Calculated properties

crystal	symmetry	system	theory	remark	result	experiment
trigonal PtSe₄Sn	P-3m1	+1% axial strain in the [11-20] direction	PBE+D3(BJ)	-	density of states within about 0.2 eV of the Fermi level 0.176 states/eV per atom; energy relative to the unstrained cell 0.677 meV/atom; uniaxial stress, positive in tension 0.916 GPa	-
orthorhombic ordered Cd₀.₅Zn₀.₅Mn₂O₄	F222	(001) in-plane biaxial strain of -1.5%	GGA-PBEsol	-	net moment 0.00 μB per atom	-
BaSrZrTiO6	Pmm2	+1.5% uniaxial strain along [001]	GGA-PBE	-	longest distance from Ba to its first shell of neighbours 3.074 Å; mean transverse strain -0.309 %	-
orthorhombic Cs₂Pt₃S₂Se₂	Fmm2	(001) in-plane biaxial strain of +2%	GGA-PBEsol	-	lattice constant a 6.639 Å; lattice constant b 11.32 Å; lattice constant c 13.40 Å; density 7.078 g/cm³; mean distance to the nearest neighbour 2.687 Å; shortest distance from Pt to its first shell of neighbours 2.357 Å	-
rutile hafnium dioxide	-	-	r²SCAN0	-	calculated smallest direct gap 6.771 eV	HfO2 (monoclinic, P21/c): smallest direct gap = 5.61 eV (powder, 300 K, diffuse reflectance)
SnGeO4	Cmmm	+1.6% uniaxial strain along [100]	DFT-LDA	without LO-TO splitting	top optical phonon 793 cm⁻¹	-
Ni2GeSi	Pmn21	-3.6% uniaxial strain along [100]	GGA-PBE	-	density of states within about 0.2 eV of the Fermi level 0.336 states/eV per atom; energy relative to the unstrained cell 2.618 meV/atom; uniaxial stress, positive in tension -0.926 GPa	-
cubic GePtZr	F-43m	-	PBE0	-	calculated smallest direct gap 3.219 eV	-
hexagonal ordered Ta₀.₅Nb₀.₅Co₃	P-6m2	+0.75% axial strain in the [11-20] direction	rSCAN	-	density of states within about 0.2 eV of the Fermi level 0.869 states/eV per atom	-
orthorhombic GaN₄Y₃	Cmmm	-	GGA-PBEsol	-	calculated smallest direct gap 0.518 eV	-
monoclinic ordered In₀.₇₅Al₀.₂₅N	Pm	(001) in-plane biaxial strain of +1.5%	GFN1-xTB (tight binding)	-	energy relative to the unstrained cell 3.003 meV/atom; mean in-plane stress, positive in tension 1.982 GPa	-
tetragonal La₂O₆W	I-42m	(001) in-plane biaxial strain of -2%	HSE06@PBE	-	calculated smallest direct gap 6.025 eV	-
tetragonal MoO₂Se	P4/mmm	-	GGA-PBE	-	elastic constant C13 27.60 GPa; elastic constant C33 220.8 GPa; elastic constant C44 31.48 GPa; Poisson's ratio (Hill average) 0.279; longitudinal speed of sound in a polycrystal 7.066 km/s; transverse speed of sound in a polycrystal 3.914 km/s	-
tetragonal titanium monoaluminide	P4/nmm	-	RPBE	-	density of states within about 0.2 eV of the Fermi level 0.984 states/eV per atom	-
trigonal C₃TaVW	P3m1	-	SevenNet-l3i5 (machine-learned potential)	-	volume 10.3 Å³ per atom	-
Zn3InAlO6	R3m	-	GGA-PBE	-	density 5.489 g/cm³; mean distance to the nearest neighbour 1.977 Å; lattice constant a 3.295 Å; lattice constant c 41.89 Å; mean distance from the Al site to its 5 nearest neighbours 1.900 Å	-
trigonal Al₃AsN₂	P3m1	-	GGA-PBE	-	volume 13.9 Å³ per atom	-
NdW2Fe10	Immm	-	GGA-PBE	-	lattice constant a 4.698 Å; lattice constant b 8.609 Å; lattice constant c 8.719 Å	-
tetragonal InLa₂Rh₂	P4/mbm	-	r²SCAN	-	density of states within about 0.2 eV of the Fermi level 0.554 states/eV per atom	-
monoclinic AgCu₄Rh	Cm	-	GGA-PBE	-	density 9.601 g/cm³; mean distance to the nearest neighbour 2.582 Å; lattice constant a 8.459 Å; lattice constant b 3.772 Å; lattice constant c 5.330 Å; β of the conventional cell 109.0 °	-
monoclinic GeSi₁₀Sn	Cm	(100) in-plane biaxial strain of -1%	GGA-PBEsol	-	hole mass (harmonic mean over directions) 0.201 m_e	-
hexagonal Al₃NdNiPd	P6₃/mmc	-	SevenNet-0 (machine-learned potential)	-	volume 17.5 Å³ per atom	-
orthorhombic Nb₃W₃Zn₄	Amm2	(010) in-plane biaxial strain of -3.6%	GGA-PBE	-	calculated band gap 0.00 eV	-
Ta2O5	Cmmm	-	GW (G₀W₀@PBE)	-	calculated smallest direct gap 4.042 eV	Ta2O5 (Amm2): band gap = 4.0 eV (powder, diffuse reflectance)